First-principles data

Within PBE+SOC, trigonal ordered Ga0.5Al0.5N (space group P3m1) (+1% equibiaxial strain in (0001)) is found to have a calculated direct band gap of 2.870 eV.
Within HSE06, zincblende Si0.5Ge0.5 (space group F-43m) is found to have a calculated direct band gap of 2.498 eV.
rhombohedral bismuth scandate (BiScO3) (space group R3c) (-1.5% biaxial (0001) strain at constant perpendicular cell length) was studied in HSE06, where its calculated direct band gap equals 4.301 eV.
trigonal cadmium mercury zinc telluride Cd3Hg2ZnTe6 (space group P3m1) was studied in HSE06, where its calculated direct band gap equals 0.818 eV.
tetragonal BrClInK (space group P4mm) (constrained to the TlInClBr lattice) was studied in r²SCAN, where its calculated direct band gap equals 3.250 eV.
pyrite-type germanium dioxide was studied in HSE06, where its calculated direct band gap equals 2.897 eV. Experiment gives GeO2 (rutile, P42/mnm) a band gap of 4.68 eV (10 K, optical absorption).
monoclinic SSeSn4Te2 (space group Pm) was studied in HSE06, where its calculated direct band gap equals 1.273 eV.
CaZrO3 (space group P4mm) was studied in HSE06@PBE, where its calculated direct band gap equals 5.635 eV.
Within HSEsol, orthorhombic GeO6Ti2 (space group C222) (-1.2% uniaxial deformation along [100]) is found to have a calculated direct band gap of 5.415 eV.
half-Heusler niobium iron antimonide was studied in WC, where its calculated direct band gap equals 1.225 eV.
Within PBE+D3(BJ), monoclinic HfSSe (space group P2/m) (+1.5% equibiaxial strain in (100)) is found to have a calculated direct band gap of 0.716 eV.
trigonal AlGaPSb (space group P3m1) was studied in GGA-PBE, where its calculated direct band gap equals 0.208 eV.
hexagonal MoSSe (space group P-6m2) (-1.6% equibiaxial strain in (0001)) was studied in GW (G0W0@PBE) (remark: doubtful), where its calculated direct band gap equals 1.453 eV.
Within PBE+D3, orthorhombic GeO8SiSn2 (space group Pmmm) (+2% equibiaxial strain in (001)) is found to have a calculated direct band gap of 0.625 eV.
orthorhombic sodium yttrium zirconium oxide NaYZr2O6 (space group Amm2) (Amm2 symmetry before relaxation) was studied in HSE06@PBE, where its calculated direct band gap equals 5.390 eV.
ilmenite-type zinc metasilicate (space group R-3) was studied in PBEsol+D3(BJ), where its calculated direct band gap equals 4.447 eV.